formula & symmetry & theory & remark & formation energy per atom [eV atom⁻¹] & measured \\
\hline
FrBr2 & C2/m & PET-MAD-S 1.6 (machine-learned potential) & - & -1.53 & - \\
tetragonal Hf$_2$Sc$_2$O$_5$Se$_2$ & I4/mmm, no. 139 & DFT-r2SCAN & - & -3.10 & - \\
tetragonal SnHgCu$_2$Te$_4$ & I-42m, no. 121 & rev-vdW-DF2 & - & -0.10 & - \\
tetragonal ordered Cd$_{0.25}$Hg$_{0.75}$Te & P-4m2, no. 115 & revTPSS & - & -0.16 & - \\
trigonal ordered InP$_{0.5}$As$_{0.375}$Sb$_{0.125}$ & P3m1, no. 156 & r2SCAN+rVV10 & - & -0.30 & - \\
orthorhombic Sn$_8$CuCo & C222, no. 21 & SevenNet-l3i5 (machine-learned potential) & - & -0.04 & - \\
monoclinic SnSr$_3$Li$_4$SiN$_6$ & Cm, no. 8 & DFT-r2SCAN & - & -0.80 & - \\
monoclinic ZrLi$_2$Na$_2$O$_4$ & C2/m, no. 12 & DFT-r2SCAN & - & -2.50 & - \\
monoclinic ordered In$_{0.4}$Al$_{0.6}$As$_{0.8}$Sb$_{0.2}$ & Cm, no. 8 & DFT (LDA) & doubtful: it includes the strain energy of another functional's geometry & -0.30 & - \\
orthorhombic CdLa$_2$Si & Pmmm, no. 47 & optB88-vdW & - & -0.46 & - \\
monoclinic Sn$_2$Sr$_3$Li$_4$N$_6$ & C2/m, no. 12 & SevenNet-0 (machine-learned potential) & - & -0.47 & - \\
trigonal ordered AlP$_{0.5}$As$_{0.375}$Sb$_{0.125}$ & P3m1, no. 156 & DFT-PBEsol & - & -0.43 & - \\
trigonal GaZnAu$_2$Mg & P3m1, no. 156 & DFT-HSE06 & - & -0.38 & - \\
tetragonal gallium sesquisulfide & I4$_1$md, no. 109 & GAM & doubtful: it includes the strain energy of another functional's geometry & -0.61 & Ga2S3 (Cc): formation enthalpy -516 kJ/mol (298 K, thermochemical tables) \\
LaZnSi & P63/mmc & DFT-r2SCAN & - & -0.73 & - \\
Sr4InGa5Si2 & Imm2 & PET-OMat-S (machine-learned potential) & - & -0.43 & - \\